Computed values

We ran PBEsol on spinel cadmium chromium selenide (Fd-3m) and found that its lattice constant a is 10.68 Å, its density is 5.812 g/cm³, its mean distance to the nearest neighbour is 2.527 Å and its mean distance from Cd to its 4 nearest neighbours is 2.596 Å. In the lab, it shows a = 10.755 Å (spinel) and a density of 5.675 g/cm³ (spinel, 298 K).
When indium (R-3m) is calculated with r²SCAN+D3(BJ), the calculated band gap is 0.00 eV. In the lab, In (I4/mmm) shows a band gap of 0 eV (a metal, no gap).
We ran r2SCAN on In4B2As3P3 (P1) (remark: doubtful: it includes the strain energy of another functional's geometry) and found that its energy of mixing from In2BAs3 and In2BP3 in the Imm2 structure is -19.96 meV/atom.
We ran PBE on cotunnite-type calcium hydride and found that its volume is 11.9 Å³/atom. Measurements on it find a volume of 12.25 Å³/atom (150 K, diffraction).
We ran r2SCAN on a sheet of 3R-molybdenum diselenide (R3m) (3 layers) (remark: doubtful) and found that its electron affinity is 4.00 eV.
When a sheet of BiSbSeTe2 (P2/m) (1 layer) is calculated with r²SCAN+D3(BJ), the formation energy is -0.21 eV/atom.
We ran PBEsol on LaAu (Cmcm) and found that its formation energy is -0.79 eV/atom.
When In2NP(110) (Pmc21) (16.6 Å film) is calculated with HSE06, the calculated smallest direct gap is 1.095 eV.
When a neutral Ni interstitial in VNiSi (F-43m) (24-atom cell, from the pure elements) is calculated with PET-OMat-S (machine-learned potential), the formation energy is 0.18 eV.
When the point defect Co_Fe in LiFeP (lithium iron phosphide) (P4/nmm) (1 in 8) is calculated with r2SCAN, the density of states within about 0.4 eV of the Fermi level is 0.409 states/eV per atom.
When a sheet of Sb2Te2S is calculated with HSE06+D3(BJ), the calculated band gap is 1.00 eV.
When FeGa (Pm-3m) is calculated with PBEsol, the density of states within about 0.2 eV of the Fermi level is 1.154 states/eV per atom, the mean Fermi velocity is 2.797 10⁵ m/s, the spin polarisation near the Fermi level is -73.99 % and the largest spin moment on one atom is 0.725 μB.
We ran PBEsol on K2TaNbO6 (Fm-3m) and found that its lattice constant a is 7.976 Å.
We ran PBE on the neutral point defect O_i in Si3C (P-4m2) (32-atom cell) and found that its largest shift of a host atom is 0.825 Å.
We ran PBEsol on In3Al2NAs4 (R3m) (remark: without LO-TO splitting) and found that its highest zone-center phonon frequency is 501 cm-1.
When ordered ZnS0.5Se0.5(11-20) (R3m) (7.9 Å film) is calculated with HSE06, the ionization energy is 6.57 eV.
When Co4Ag3Pd (R-3m) is calculated with MACE-MPA-0 (machine-learned potential), the volume is 14.3 Å³/atom.
When a sheet of BiSbTe3 (R3m) (3 layers) is calculated with PBE+D3(BJ), the hole mass (harmonic mean over directions) is 0.344 m_e.
When a (100) film of PdAg3 intermetallic (about 10 Å thick, with Cd for the outermost Pd) is calculated with PBEsol, the work function is 4.28 eV.
When the point defect Sb_Mg in KMgAs (potassium magnesium arsenide) (P63mc) (1 in 8) is calculated with MACE-MPA-0 (machine-learned potential), the substitution energy is 0.62 eV.
We ran PET-MAD-S 1.6+D3(BJ) (machine-learned potential) on Ta3NbN4 (Cmm2) and found that its bulk modulus is 276 GPa.
When a (11-20)-oriented surface of Ru2Ni intermetallic (P-3m1) (6.6 Å film) is calculated with PBE, the calculated band gap is 0.00 eV.
We ran PBEsol on the point defect Ba_La in NaCl-type lanthanum antimonide (1 in 16) (remark: doubtful) and found that its density of states within about 0.4 eV of the Fermi level is 0.253 states/eV per atom.
We ran PBEsol on a (100)-oriented surface of AuTlSe2 (gold thallium selenide) (I-4m2) (3.7 Å film) (remark: doubtful: the cells may differ in a second way, such as a distortion that only some of them made, so their differences needn't come from the stated change) and found that its surface energy is 0.27 J/m2.
We ran PBEsol on the neutral point defect V_Rh in fcc rhodium (27-atom cell) and found that its mean outward shift of the defect site's first shell of neighbours is -0.028 Å and its largest shift of a host atom is 0.028 Å.
When the neutral point defect V_P (next to 1 Al and 3 In) in In4AlP3As2 (Cm) (30-atom cell) is calculated with PBEsol, the mean outward shift of the defect site's first shell of neighbours is -0.271 Å and the largest shift of a host atom is 0.353 Å.
When CdI2-type magnesium iodide is calculated with HSE06@PBE, the calculated band gap is 4.47 eV.
We ran HSE06@PBE on the neutral point defect O_i in GeSi5 (Cm) (36-atom cell) and found that its calculated widest gap near the Fermi level is 0.928 eV and its calculated gap between filled and empty levels is 0.928 eV.
We ran PET-OMAD-S (machine-learned potential) on CuPt-ordered Ga0.5Al0.5As(11-20) (16.1 Å film) and found that its surface energy is 0.71 J/m2.
When the neutral point defect N_P in GaAlNP (R3m) (52-atom cell) is calculated with PBEsol, the density of states within about 0.4 eV of the Fermi level is 0.154 states/eV per atom.
When the neutral point defect Sn_Ge in Mg2SnGeO6 (R3) (40-atom cell, from the pure elements) is calculated with vdW-DF2 (remark: doubtful: it includes the strain energy of another functional's geometry), the formation energy is 0.92 eV.
When In3PSb2(010) (Imm2) (20.1 Å film) is calculated with PBE+D3(BJ) (remark: doubtful: it includes the strain energy of another functional's geometry), the surface energy is 0.54 J/m2.